Calculated properties

Task: estimate the r2SCAN meta-GGA result for LuWRe2 [Pm-3m, #221] (spin polarization neglected).
Answer: density 18.04 g/cm³, cohesive energy 6.80 eV/atom and states at Fermi level 0.67 per eV per atom

Q: What does r2SCAN meta-GGA give for α-Co2Si?
A: The density is 7.74 g/cm³, the energy above competing phases is 4 meV/atom, the cohesive energy is 5.02 eV/atom and the states at Fermi level is 0.47 per eV per atom.
When it is measured, the density is 7.43 g/cm³ (orthorhombic).

Task: estimate the HSEsol result for NaInSe2 [I4/mcm, #140].
Answer: calculated band gap 2.18 eV

Task: estimate the HSE06 hybrid DFT result for RbLi(NO3)2 [Cm].
Answer: calculated least direct gap 4.69 eV

Task: estimate the r2SCAN meta-GGA result for ordered CsHf0.5Zr0.5Te3 [Fm-3m, #225].
Answer: net moment 0.00 μB per atom

Q: What does r2SCAN+U give for Ca2CoRuO5 [Cc, #9]?
A: The calculated band gap is 0.00 eV.

Task: estimate the r2SCAN linear response, mean field result for FeF3 [I4/mcm, #140].
Answer: mean-field Néel temperature by linear response 716 K

Task: estimate the r2SCAN meta-GGA result for Mn2TlAsTe [Cmcm].
Answer: density 6.53 g/cm³, energy above competing phases 21 meV/atom and cohesive energy 3.16 eV/atom

Task: estimate the r2SCAN+U result for CuNiF5 [P-1, #2].
Answer: largest atomic moment 1.67 μB, magnetisation 0.00 T and size of the spin polarisation at Fermi level 100 %

Task: estimate the r2SCAN meta-GGA result for Li13Ni2N4 [P3m1, #156].
Answer: calculated band gap 0.00 eV

Q: What does r2SCAN meta-GGA give for Yb3AgIn2 [P-3m1]?
A: The calculated band gap is 0.00 eV.

Task: estimate the r2SCAN meta-GGA result for Zr2Al [Cmmm].
Answer: volume 20.5 Å³ per atom

Task: estimate the r2SCAN+rVV10 result for Sr3Ni4Pt2Zn6 [I4/mmm, #139].
Answer: shear modulus 19 GPa and Young's modulus 53 GPa

Task: estimate the r2SCAN meta-GGA result for Fe2IrSi [F-43m, #216].
Answer: largest atomic moment 3.02 μB, magnetisation 1.23 T, size of the spin polarisation at Fermi level 2 % and lead of parallel spins over the best other order 173 meV per magnetic atom

Q: What does a calculation of effective masses (r2SCAN on HSE06's structure, without spin-orbit coupling) give for KCrBr3 [Pnma, #62]?
A: The distance from the holes' edge to the other spin's is 1.57 eV.

Q: What does r2SCAN meta-GGA give for CsInBr2 [C2/c]?
A: The energy of formation is -1.38 eV per atom.

Q: What does HSE06 hybrid DFT give for NiMnS2 [Cm]?
A: The net moment is 0.00 μB per atom.

Q: What does r2SCAN meta-GGA give for Co9P [Cmcm, #63]?
A: The energy of formation is -0.04 eV per atom.

Q: What does r2SCANh give for Li4CuAlSe4 [I222, #23]?
A: The calculated least direct gap is 3.48 eV, the density is 3.85 g/cm³ and the energy above competing phases is 66 meV/atom.

Q: What does r2SCAN+rVV10 give for Rh2AsSe3 [P21, #4]?
A: The bulk modulus is 136 GPa.

Task: estimate the r2SCAN meta-GGA result for delta-NbNi3.
Answer: energy of formation -0.28 eV per atom
When it is measured, the formation enthalpy is -130 kJ/mol (give or take 0.049, by calorimetry).

Q: What does r2SCAN meta-GGA give for CaU4O13 [P-1]?
A: The density is 7.10 g/cm³ and the cohesive energy is 6.63 eV/atom.

Q: What does PBE0 give for BeSO4 [Cc, #9]?
A: The energy of formation is -1.92 eV per atom.
As measured, BeSO4 (α, I-4) has a formation enthalpy of -288.05 kcal/mol, or -2.0818 eV/atom (298 K).

Q: What does PBE0 give for NaPO2F2 [Pnma, #62]?
A: The net moment is 0.00 μB per atom.